DFT results

[r2SCAN+SOC] ordered Ta0.5Nb0.5 in Cmme, no. 67: mean atomic volume = 18.0 Å³ per atom
[PET-OMAD-S (machine-learned potential)] ordered Ge0.25Si0.75 in R-3, no. 148, +1% biaxial strain in the (0001) plane: ΔE vs. the undeformed cell = 1.790 meV/atom, average in-plane normal stress (+ tensile, − compressive) = 1.454 GPa
[BLYP] Sc6Sn2O in P-3m1, no. 164: E_form = -1.00 eV atom⁻¹
[B3PW91] zinc-blende CdTe in F-43m, no. 216: theoretical E_gap = 1.78 eV [observed: band gap = 1.45 eV (bulk)]
[PET-OMat-S (machine-learned potential)] ordered Cs0.25Rb0.5K0.25H in P4/mmm, no. 123, -4.5% biaxial strain in the (001) plane, other dimensions held: min. optical phonon freq. at Γ (imag. as negative) = 33.61 1/cm
[r²SCAN] In2Ga4Sb5P in Cm, no. 8: mixing energy relative to InGa2P3 and InGa2Sb3 in the Cmc21 structure = 31.76 meV/atom
[r2SCAN-L] SnSi2Ge3 in I-4m2, no. 119, +2% uniaxial strain along [001], other dimensions held: theoretical E_g^dir = 0.352 eV
[PET-OMAD-S (machine-learned potential)] RuIrGa2 in P4/mmm, no. 123: modulus of rigidity (Hill average) = 91.57 GPa, isotropic Young's modulus in the Voigt–Reuss–Hill (VRH) scheme = 240.6 GPa, highest zone-center phonon frequency of the computed cell = 258.1 1/cm, mixing energy relative to IrGa and RuGa in the Pm-3m structure = -54.56 meV/atom, polycrystalline Poisson's ratio ν (Hill average) = 0.314, longitudinal wave velocity of the polycrystalline aggregate = 5.035 km/s
[HSE] NaKAuAs in Ama2, no. 40: ρ = 5.148 g/cm³, average nearest-neighbour interatomic distance = 2.839 Å, unit-cell parameter a = 6.148 Å, unit-cell parameter b = 7.386 Å, cell length c = 9.489 Å, mean Na-site bond distance (CN = 15) = 3.596 Å
[vdW-DF-cx] Y2MnRe3Al4C2 in Fmmm, no. 69 (remark: doubtful: it includes the strain energy of another functional's geometry): E_form = -0.28 eV atom⁻¹
[r²SCAN] SiO2 in C2221, at 2 GPa (remark: without LO-TO splitting): top zone-centre optical mode = 1271 1/cm [observed: SiO2 (P42/mnm) at ambient pressure: highest zone-centre phonon = 966.2 cm⁻¹ (Raman)]
[SevenNet-0 (machine-learned potential)] NbCr3C4 in Pm-3m, no. 221: θ_D from the mean sound velocity = 395.4 K
[LAK] V2TiSiC4 in P3m1, no. 156, on the lattice of Ta2TiSiC4: density of states within about 0.2 eV of the Fermi energy = 0.474 states/eV per atom
[PET-OMat-S (machine-learned potential)] Nb2W3Al in R-3m, no. 166: elastic stiffness coefficient c44 = 90.49 GPa, polycrystalline Poisson's ratio ν (Hill average) = 0.293, longitudinal wave velocity of the polycrystalline aggregate = 5.305 km/s, polycrystalline transverse sound velocity = 2.868 km/s, θ_D from the mean sound velocity = 369.4 K
[PET-OMAD-S (machine-learned potential)] CaGa2Se4 in I422: modulus of rigidity (Hill average) = 21.72 GPa, isotropic Young's modulus in the Voigt–Reuss–Hill (VRH) scheme = 54.28 GPa, elastic stiffness coefficient c11 = 50.82 GPa, elastic stiffness coefficient c12 = 29.27 GPa, elastic stiffness coefficient c13 = 17.63 GPa, elastic stiffness coefficient c33 = 101.5 GPa
[DFT-LDA] Sn5MgS4Te2 in P3m1, no. 156, on the lattice of Cd5MgS4Te2: density of states within about 0.4 eV of the Fermi energy = 0.352 states/eV per atom
[HSE] BeMn3Te4 in P3m1, no. 156, on the lattice of BeCd3Te4: max. atomic spin moment m_s = 4.563 μ_B
[r²SCAN] Tl2SBr5Cl in I4mm: electron effective mass m* = 0.39 m0
[r2SCAN+D3(BJ)-ATM] CaAl2TiO6 in R3 (remark: doubtful: it includes the strain energy of another functional's geometry): E_form = -3.32 eV atom⁻¹
[GGA-PBEsol] ordered Ba0.5Sr0.5Cu2 in Immm, no. 71 (remark: without LO-TO splitting): top zone-centre optical mode = 183 1/cm
[r2SCAN+SOC] Tl2SnZn2Te4 in C2/m, no. 12: theoretical E_gap = 0.52 eV
[GGA-PBEsol] stannite Ag2CoSnS4, -0.8% biaxial strain in the (100) plane: theoretical E_gap = 0.00 eV
[HSE] rock-salt PbSe, -3.6% uniaxial strain along [111]: theoretical E_gap = 0.42 eV [observed: unstrained PbSe (rocksalt, Fm-3m): band gap = 0.26 eV (direct)]
[r²SCAN] Cu2CdCl4 in P-42m (remark: without LO-TO splitting): top zone-centre optical mode = 269 1/cm
[GGA-PBEsol] NiPtPb2 in P-3m1, no. 164: density of states within about 0.2 eV of the Fermi energy = 0.480 states/eV per atom, ⟨v_F⟩ = 7.928 10⁵ m/s, modulus of rigidity (Hill average) = 40.21 GPa, isotropic Young's modulus in the Voigt–Reuss–Hill (VRH) scheme = 107.4 GPa, elastic stiffness coefficient c11 = 143.1 GPa, elastic stiffness coefficient c12 = 86.33 GPa
[TPSS] MoGeSi in Imm2, no. 44, on the lattice of TiGeSi: density of states within about 0.2 eV of the Fermi energy = 0.359 states/eV per atom, ⟨v_F⟩ = 4.701 10⁵ m/s
[MACE-MPA-0 (machine-learned potential)] Ti6In2O in P-3m1, no. 164: min. optical phonon freq. at Γ (imag. as negative) = 90.16 1/cm
[SevenNet-0 (machine-learned potential)] K2AlH5 in P4/mmm, no. 123: elastic stiffness coefficient c44 = 10.74 GPa, polycrystalline Poisson's ratio ν (Hill average) = 0.234, longitudinal wave velocity of the polycrystalline aggregate = 4.563 km/s, polycrystalline transverse sound velocity = 2.688 km/s, θ_D from the mean sound velocity = 356.5 K
[r2SCAN+D3(BJ)] Hf2TiS2Se4 in P3m1, -1.5% biaxial strain in the (0001) plane: min. optical phonon freq. at Γ (imag. as negative) = 19.60 1/cm
[GGA-PBEsol] ordered Zr3In0.5Al0.5 in Pm-3, no. 200: electrical resistivity at 300 K = 59.6 μΩ cm
[PET-MAD-S 1.6 (machine-learned potential)] PbSnZn2Te4 in C2/m, no. 12: min. optical phonon freq. at Γ (imag. as negative) = -48.77 1/cm
[OFR2] C5Ge4Si3 in P3m1, no. 156 (remark: doubtful: it includes the strain energy of another functional's geometry): E_form = 0.58 eV atom⁻¹